First-principles data

Calculations on SnGe3Se4 in Pm with hybrid DFT (HSE06) yield a computed band-gap energy of 1.19 eV.
With DFT (r2SCAN), we obtain for Al2GeS in I-42d ((110)-plane biaxial strain: -1.5%) a frequency of the lowest Γ-point optical mode (negative values denote imaginary frequencies) of 101.0 1/cm.
With DFT (LDA), we obtain for Sc6Ga2O in Fm-3m a computed band-gap energy of 0.00 eV.
With DFT (LDA), we obtain for MgAu2Se4 in I41/a a computed band-gap energy of 0.25 eV.
With DFT (r2SCAN), we obtain for Pt3Pd in I4/mmm a cell length a of 3.938 Å, a unit cell dimension c of 7.819 Å, a crystallographic density D_x of 18.94 g cm⁻³, a mean distance to the closest neighbouring atom of 2.775 Å, a shortest Pd–X distance (X in the first shell) of 2.775 Å and a first-shell Pd bond distance (max.) of 2.785 Å.
Calculations on MgCdSeS in Pc with PET-OMat-S+D3(BJ) (machine-learned potential) yield a heat of formation of -0.92 eV atom⁻¹.
Calculations on NbAlN2 in I41/amd with DFT (r2SCAN) yield a computed band-gap energy of 0.00 eV.
Calculations on ScAl2N3 in I-4m2 with PET-OMAD-S (machine-learned potential) (remark: without LO-TO splitting) yield a highest phonon wavenumber at q = 0 (without LO–TO splitting) of 736 1/cm.
Calculations on MgZr2Rh3 in P4/mmm with DFT-PBEsol yield a cell volume per atom of 16.6 Å3/atom.
Calculations on Zr3Te in Pm-3n with SCAN+rVV10 yield a density of states N(E) averaged over approximately E_F ± 0.2 eV of 1.194 states/eV per atom.
Calculations on WSeTe in Pm with HSE06+D3(BJ) (remark: without LO-TO splitting) yield a highest phonon wavenumber at q = 0 (without LO–TO splitting) of 298 1/cm.
With DFT-PBEsol, we obtain for BeZn2CdS4 in P-42m a cell volume per atom of 19.1 Å3/atom.
With DFT (LDA), we obtain for Ga4PAsSb2 in P-4m2 (remark: doubtful: the gap is so narrow that the bands may be crossed or inverted) a computed minimum direct energy gap of 0.023 eV.
In experiments on unstrained Rb2SnCl6 (Fm-3m), the optical gap is 4.42 eV (powder, diffuse reflectance). With DFT (r2SCAN), we obtain for vacancy-ordered double perovskite Rb2SnCl6 ([001] axis strained uniaxially by +1%) a computed band-gap energy of 3.02 eV.
With CAM-B3LYP, we obtain for Cd3Zn3S2Te4 in P3m1 a bulk modulus of 50 GPa.
With MACE-MPA-0+D3(BJ) (machine-learned potential), we obtain for ZrS3 in P21/m (+0.75% uniaxial strain along [100]) a frequency of the lowest Γ-point optical mode (negative values denote imaginary frequencies) of 60.88 1/cm.
With PET-OMat-S (machine-learned potential), we obtain for NaH2SI in Pmma (remark: without LO-TO splitting) a highest phonon wavenumber at q = 0 (without LO–TO splitting) of 2476 1/cm.
Calculations on spinel CdIn2O4 in Fd-3m (+2.4% biaxial strain in the (111) plane, other dimensions held) with DFT (r2SCAN) yield a computed band-gap energy of 1.33 eV.
With DFT (r2SCAN), we obtain for MgPb2SnS4 in P2/m ([100] axis strained uniaxially by -1.2%) a first-shell Mg bond distance (max.) of 2.742 Å and an avg. transverse strain ε_T of 0.355 %.
With LAK, we obtain for TaNbWAg3 in Pm a density of states N(E) averaged over approximately E_F ± 0.2 eV of 0.817 states/eV per atom.
With PET-OMat-S (machine-learned potential), we obtain for HfPtNiCu in F-43m a cell volume per atom of 14.9 Å3/atom.
With DFT-PBEsol, we obtain for MgYPt2 in P4/mmm a heat of formation of -0.97 eV atom⁻¹.
Calculations on Hf2Ge in I4/mcm with r²SCAN+SOC yield a density of states N(E) averaged over approximately E_F ± 0.2 eV of 0.327 states/eV per atom.
With DFT (r2SCAN), we obtain for AgZn2GaTe4 in I-42m a heat of formation of -0.45 eV atom⁻¹.
With AM05, we obtain for Sr3Sc2O5S in P4/mmm ((001)-plane biaxial strain: +1.5%) a cell volume per atom of 16.3 Å3/atom.
With DFT (r2SCAN), we obtain for Ga3P2Sb in Imm2 a cell volume per atom of 22.8 Å3/atom.
With HISS+SOC, we obtain for In2TeSe in Cm ([010] axis strained uniaxially by +3%) a computed band-gap energy of 1.04 eV.
With RS-DDH, we obtain for YSbO2S in P3m1 a computed band-gap energy of 2.77 eV.
With rVV10, we obtain for AgNCO in Cmcm (+0.8% biaxial strain in the (010) plane) a frequency of the lowest Γ-point optical mode (negative values denote imaginary frequencies) of 25.67 1/cm.
With hybrid DFT (HSE06), we obtain for Sc2Ru3In in Cmmm a Debye temperature (elastic) of 393.9 K.
Calculations on BaZnGa in P-6m2 with DFT (r2SCAN) (remark: doubtful: two programs disagree under PBEsol) yield an intrinsic resistivity at 300 K of 47.9 uOhm cm.
With hybrid DFT (HSE06), we obtain for In2Al3P4Sb in R3m (remark: without LO-TO splitting) a highest phonon wavenumber at q = 0 (without LO–TO splitting) of 452 1/cm.